{"formula": "Ti4SnSb", "sg": "P-6m2", "xc": "PBEsol+DMFT", "theoretical electronic band gap [eV]": 0.00}
{"formula": "Fe2Hf3Se4Ti3Zr6", "sg": "P31m", "case": "at 1.5 GPa", "xc": "DFT (PBEsol)", "atomic volume [A^3/atom]": 17.6}
{"formula": "vacancy-ordered double perovskite Cs2PtCl6", "sg": "Fm-3m", "xc": "DFT (PBEsol)", "atomic volume [A^3/atom]": 29.4, "experimental value": "volume = 29.35 Å³/atom (diffraction)"}
{"formula": "AlLiS2", "sg": "I-42d", "xc": "DFT-LDA", "theoretical direct gap Eg,dir [eV]": 3.357}
{"formula": "Ga5Mn4Ni", "sg": "P4/mmm", "xc": "DFT (r2SCAN)", "magnetization M [μ_B/atom]": 1.14}
{"formula": "Pt4Co2PdNi", "sg": "Amm2", "xc": "PET-OMat-S (machine-learned potential)", "bulk modulus B0 [GPa]": 201}
{"formula": "Rb4HClBr2", "sg": "P2/m", "xc": "DFT (r2SCAN)", "remark": "doubtful", "direction-averaged hole mass mh (harmonic mean) [m_e]": 4.983}
{"formula": "Pb2Pd2Y", "sg": "I4/mmm", "xc": "PET-MAD-S 1.6 (machine-learned potential)", "remark": "doubtful: it relaxed to a cell whose proportions differ from the given one's by over 8%", "atomic volume [A^3/atom]": 23.5}
{"formula": "Fe2Ni7", "sg": "P-62m", "case": "(10-10) in-plane biaxial strain of -1.2%", "xc": "PET-OMat-S (machine-learned potential)", "energy relative to the unstrained structure [meV atom⁻¹]": 3.596, "half-trace of the in-plane stress tensor (compression negative) [GPa]": -4.439}
{"formula": "NpCuSbO", "sg": "P4/nmm", "xc": "DFT (PBEsol)", "a [angstrom]": 3.932, "lattice constant c [angstrom]": 8.821, "crystallographic density Dx [g/cc]": 10.68, "average distance from each atom to its closest neighbor [angstrom]": 2.435, "minimum first-shell distance around Cu [angstrom]": 2.580, "longest Cu bond length in the first coordination shell [angstrom]": 2.780}
{"formula": "IrSi2V5", "sg": "P-4m2", "xc": "DFT-LDA", "electronic DOS in a window of about ±0.2 eV centered on the Fermi energy [states/eV per atom]": 0.672}
{"formula": "Te3Ti", "sg": "P4/mmm", "xc": "DFT (r2SCAN)", "atomic volume [A^3/atom]": 28.9}
{"formula": "C2H6Cd", "sg": "P21/c", "xc": "DFT-LDA", "theoretical electronic band gap [eV]": 3.63}
{"formula": "AgCoTi4", "sg": "P4/mmm", "xc": "WC", "atomic volume [A^3/atom]": 15.3}
{"formula": "AlCoLa2O6", "sg": "R-3", "xc": "r²SCAN+rVV10", "theoretical direct gap Eg,dir [eV]": 1.782}
{"formula": "FeSc2Si2", "sg": "P4/mbm", "xc": "DFT (PBEsol)", "electronic DOS in a window of about ±0.2 eV centered on the Fermi energy [states/eV per atom]": 0.713, "spin polarisation of the electronic states near the Fermi level [%]": -10.09, "largest atomic spin magnetic moment [μB]": 1.225}